formula, symmetry, system, functional, remark, calculated band gap [eV], expt.
ordered CuIn0.5Ga0.5O2, "P2/m, monoclinic", -, HSE06 hybrid DFT, -, 2.00, -
YInSnMoS8, "I-4m2, tetragonal", -, SCAN, -, 0.00, -
PbSi2CGe2, "P3m1, trigonal", (0001) plane strained biaxially by +1.6%, r²SCAN+rVV10, -, 0.00, -
ScNbO4, "P-4m2, tetragonal", -, RPBE, -, 1.84, "ScNbO4 (P2/c): optical gap = 4.8 eV (from a fit with excitons, not a Tauc plot, at room temperature, by diffuse reflectance, on a powder)"
PbO, -, "isolated sheet, uniaxial strain ε_xx = +2%, x ∥ shortest lattice vector", HSE06 hybrid DFT, -, 3.53, -
Pb3GeSSe7, -, isolated sheet, DFT (PBE), -, 0.00, -
Hg4S2SeTe, P3m1, on the lattice of Cd4S2SeTe, AM05, -, 0.00, -
ordered NaAgSe0.25S0.25Te0.5, "I4mm, tetragonal", -, HSE06@PBE, -, 0.94, -
half-Heusler TaFeSb, F-43m, -0.5% biaxial strain in the (001) plane, HSE06 hybrid DFT, doubtful: the differences between the cells may be largely numerical noise or rounding, 1.59, unstrained TaFeSb (F-43m): band gap = 0.53 eV (room-temperature FTIR reflectance)
Pb2HfTiO6, P4/mmm, -, DFT (PBE), -, 1.66, -
Si3Ge3N8, Pm, -, DFT (PBEsol), -, 3.23, -
Al2O3, "R-3, rhombohedral", (0001) plane strained biaxially by -1.5%, DFT (PBE), -, 5.93, "unstrained Al2O3 (α, R-3c): band gap = 8.8 eV (direct)"